Task: estimate the GGA-PBE result for Ir2PtNiSi4 in Pm, monoclinic.
Answer: lattice constant a 5.419 Å, lattice constant b 3.494 Å, lattice constant c 6.013 Å, density 10.95 g/cm³, mean distance to the nearest neighbour 2.394 Å and β of the conventional cell 90.17 °

Task: estimate the PBE0@PBE result for Ge2Si in I-4m2, tetragonal ((110)-plane biaxial strain: -2%).
Answer: calculated band gap 1.33 eV

Task: estimate the DFT-LDA result for WMoSe3Te in P3m1, trigonal (ε = -2.25% along [11-20], all other strain components zero) (remark: doubtful).
Answer: mean electron effective mass 0.49 electron masses

Q: What does PET-OMat-S (machine-learned potential) give for AlCu in R-3m, rhombohedral?
A: The volume is 13.6 Å³ per atom.
Measurements on AlCu (C2/m) find a volume of 14.03 Å³/atom (diffraction).

Task: estimate the DFT-LDA result for GaAlAs2 in P3m1, trigonal.
Answer: bulk modulus 76 GPa

Q: What does r2SCAN meta-GGA give for L12 MnPt3 in Pm-3m (at 1.5 GPa)?
A: The net magnetic moment is 1.16 μB per atom.
Measurements on MnPt3 (Cu3Au type, Pm-3m) at ambient pressure find a saturation moment per atom of 1.03 μB (77 K).

Task: estimate the GGA-PBEsol result for K2AuF4 in C2/m (started as P2/c).
Answer: energy relative to the C2/m structure -0.01 meV/atom

Q: What does MACE-MPA-0 (machine-learned potential) give for Ta2SiGe in Pmmm, orthorhombic (under 6 GPa pressure)?
A: The volume is 15.9 Å³ per atom.

Q: What does GGA-PBE give for CsLaS2 in R-3m, rhombohedral ((0001)-plane biaxial strain: +1%)?
A: The calculated band gap is 2.53 eV.

Task: estimate the GGA-PBE result for a 2D form of Nb3S5Se (remark: doubtful: it includes the strain energy of another functional's geometry).
Answer: formation energy -1.09 eV per atom

Q: What does LDA (VWN) give for CoPd3Ge2Si2 in Pm?
A: The density of states within about 0.2 eV of the Fermi level is 0.303 states/eV per atom.

Task: estimate the GGA-PBEsol result for BaLaAu10 in Pmmm.
Answer: density 14.58 g/cm³, mean distance to the nearest neighbour 2.820 Å, lattice constant a 4.728 Å, lattice constant b 6.846 Å, lattice constant c 7.905 Å and mean distance from the Au site to its first shell of neighbours 3.020 Å

Q: What does r2SCAN+rVV10 give for CuGaO2 in P4mm, tetragonal?
A: The lattice constant a is 3.911 Å, the lattice constant c is 3.145 Å, the density is 5.706 g/cm³ and the mean distance to the nearest neighbour is 1.977 Å.
Measurements on CuGaO2 (R-3m) find a density of 6.034 g/cm³ (X-ray).

Q: What does PBE+D3(BJ) give for CaS3 in Pmm2, orthorhombic?
A: The formation energy is -1.02 eV per atom.

Task: estimate the GGA-PBE result for ReO3-type WO3 (uniaxial strain ∥ [001]: -1.5%).
Answer: calculated smallest direct gap 1.679 eV
Measurements on unstrained WO3 (P21/c) find a smallest direct gap of 3.5 eV (direct optical gap, photoelectrochemical).

Q: What does GGA-PBE give for Sn3N4 in I-43d, cubic?
A: The volume is 15.3 Å³ per atom.

Q: What does HSE06@PBE give for a sheet of WS2 (+1% uniaxial strain in its plane, at right angles to a shortest lattice vector)?
A: The calculated smallest direct gap is 2.424 eV.

Q: What does GGA-PBEsol give for HfTa2Ge6 in C222, orthorhombic ((100)-plane biaxial strain: -3%)?
A: The volume is 15.5 Å³ per atom.

Q: What does GGA-PBE give for InScAl2N4 in P3m1?
A: The mean electron effective mass is 0.27 electron masses.

Task: estimate the DFT-LDA result for MgSnO2 in P4mm, tetragonal.
Answer: volume 16.4 Å³ per atom

Task: estimate the GGA-PBE result for B2 ScPt.
Answer: density of states within about 0.2 eV of the Fermi level 0.594 states/eV per atom and mean Fermi velocity 7.515 10⁵ m/s

Task: estimate the PBE+D3(BJ) result for Bi4S3Te3 in R3m, rhombohedral (remark: doubtful: the gap is so narrow that the bands may be inverted).
Answer: mean electron effective mass 0.23 electron masses

Task: estimate the GGA-PBEsol result for Ni2Cu3Al2 in R3m, rhombohedral ((0001)-plane biaxial strain: -2%).
Answer: volume 11.6 Å³ per atom

Q: What does GGA-PBEsol give for 4H-ZnSe in P63mc?
A: The volume is 22.4 Å³ per atom.
Experimentally, ZnSe (F-43m) has a volume of 22.76 Å³/atom (diffraction).

Task: estimate the GGA-PBE result for α-TiO ((001)-plane biaxial strain: -3%).
Answer: calculated band gap 0.00 eV

Task: estimate the AM05 result for Sc2InGaS6 in P-3m1, trigonal (remark: without LO-TO splitting).
Answer: highest zone-center phonon frequency 425 cm⁻¹

Q: What does GGA-PBE give for ferroelectric orthorhombic HfO2?
A: The mean electron effective mass is 2.01 electron masses.

Q: What does GGA-PBEsol give for MgTiGeO5 in Amm2 (remark: without LO-TO splitting)?
A: The highest zone-center phonon frequency is 793 cm⁻¹.

Q: What does PET-OMAD-S (machine-learned potential) give for Ti4Mo4C5 in Cm, monoclinic?
A: The volume is 11.8 Å³ per atom.

Task: estimate the r2SCAN meta-GGA result for stannite Cu2HgSiTe4 in I-42m, tetragonal (uniaxial strain ∥ [110]: +0.75%).
Answer: calculated smallest direct gap 0.276 eV

Task: estimate the GGA-PBE result for La2FeScO6 in P4/mmm, tetragonal (remark: doubtful).
Answer: net magnetic moment 0.17 μB per atom

Q: What does HSE03 give for Pb2Bi2Te5 in Cm, monoclinic?
A: The calculated band gap is 0.28 eV.